Within HSE06, F6LiRhSr [P312, trigonal] is found to have a calculated bandgap energy of 4.67 eV.
tetragonal BaO2 [I4/mmm] was studied in HSE06, where its calculated bandgap energy equals 3.82 eV.
Experimentally, Al0.75Ga0.25N (alloy, wurtzite, P63mc) has a band gap of 5.25 eV (film, 300 K, deep-UV photoluminescence). Al3GaN4 [Pm, monoclinic] was studied in GW (G₀W₀@HSE06), where its calculated bandgap energy equals 5.83 eV.
LiMn2N3 [Cmc21, orthorhombic] was studied in r2SCAN, where its calculated bandgap energy equals 0.00 eV.
monoclinic ferric arsenate [P21/c, monoclinic] was studied in HSE06, where its calculated bandgap energy equals 4.15 eV.
Within r2SCAN+rVV10, BaInSb [P3m1, trigonal] is found to have a calculated bandgap energy of 0.56 eV.
When In2Ge2O7 (C2/m) is measured, the band gap is 4.43 eV. thortveitite-type indium germanate [C2/m, monoclinic] was studied in G0W0 with spin-orbit coupling, where its calculated bandgap energy equals 4.49 eV.
Within GW (G₀W₀@HSE06), Ge2PbPr2S8 [Cc, monoclinic] (remark: 4f levels left out) is found to have a calculated bandgap energy of 3.63 eV.
LiMnH3 [Pmmn] was studied in HSE06, where its calculated bandgap energy equals 0.00 eV.
CoFe7 [Im-3m, cubic] was studied in r2SCAN, where its calculated bandgap energy equals 0.00 eV.
In experiments on YScO3 (amorphous), the band gap is 6.0 eV (film). Within HSE06, yttrium scandate [Pnma, orthorhombic] is found to have a calculated bandgap energy of 6.37 eV.
Within r2SCAN, FeMn3Sc2 [Cmcm, orthorhombic] is found to have a calculated bandgap energy of 0.00 eV.